cubic nickel germanide (P2_13) by DFT (LDA) => mean atomic volume 12 Å3/atom; vs measured: NiGe (Pnma): volume = 13.40 Å³/atom (diffraction)